DFT results

crystal  space group  case  theory  remark  volume [Å³/atom]  experiment
IrCuF$_8$  Imm2, orthorhombic  ε_[100] = -1.5%, uniaxial  PET-OMat-S+D3(BJ) (machine-learned potential)  -  13.4  -
Fe$_3$NiP$_4$  Pm, monoclinic  ε_[100] = +1.5%, uniaxial  optB88-vdW  -  11.9  -
gamma-molybdenum monocarbide  -  under 12 GPa  MS2  -  10.0  -
ZrSnGe$_4$Si$_2$O$_{16}$  Cm, monoclinic  ε_[001] = -1.6%, uniaxial  rigid-ion Morse (force field)  -  9.8  -
IrCu  Pm-3m  -  r2SCAN  -  12.9  -
elemental tin  Pm$\bar{3}$m, cubic  under 8 GPa  PET-OMat-S (machine-learned potential)  -  25.7  Sn (I41/amd) at ambient pressure: volume 27.05 Å³/atom (diffraction)
ordered SnSe$_{0.25}$Te$_{0.75}$  P4/mmm, tetragonal  -  PBEsol  -  29.9  -
CoPdNi2Si8  Cm  at 6 GPa  r2SCAN  -  13.0  -
ordered MoS$_{0.75}$Te$_{1.25}$  Pm, monoclinic  -  PET-OMAD-S+D3(BJ) (machine-learned potential)  -  20.7  -
stannite Cu$_2$ZnGeTe$_4$  -  ε_[001] = +3%, uniaxial  r2SCAN  -  27.4  -
MnPd  R-3m  -  RPBE  not the ground state  15.8  MnPd (P4/mmm): volume 14.84 Å³/atom (diffraction)
HfZr3C4  P4/mmm  -1% biaxial strain in the (001) plane  PET-MAD-S 1.6 (machine-learned potential)  -  12.8  -
rock-salt argentous fluoride  -  -  PBEsol  -  14.6  volume 14.89 Å³/atom (diffraction)
NbSiC$_2$  R3m, rhombohedral  -  PET-OMat-S (machine-learned potential)  -  12.5  -
MoSiC$_2$  P3m1, trigonal  -  PET-MAD-S 1.6 (machine-learned potential)  -  11.5  -
ordered Ge$_{0.2}$Si$_{0.8}$C  R3m, rhombohedral  under 5 GPa  SevenNet-l3i5 (machine-learned potential)  -  11.1  -
Ba$_2$TiTaO$_6$  P4/mmm, tetragonal  ε$_{biax}$ = -1% in the (001) plane  PBE+rVV10L  -  13.4  -
Cs$_2$BiSbTe$_4$  C2/m, monoclinic  -  PBEsol  -  38.9  -
Li$_4$MgGeO$_4$  C2/m, monoclinic  under 5 GPa  PBEsol  -  8.8  -
ordered Si$_{0.5}$Ge$_{0.25}$Sn$_{0.25}$  P3m1, trigonal  ε$_{biax}$ = +3% in the (0001) plane  GFN1-xTB (tight binding)  -  26.2  -
Zr$_5$CrSb$_9$  P4/n, tetragonal  -  PBE  -  23.8  -
ordered AlP$_{0.5}$As$_{0.5}$  R3m, rhombohedral  ε$_{biax}$ = +2.4% in the (0001) plane  PET-OMat-S (machine-learned potential)  -  23.0  -
LaYTa2O8  P2  +1% uniaxial strain along [010]  PBE  -  13.4  -
NbW$_3$  Ama2, orthorhombic  -  r2SCAN  -  16.7  -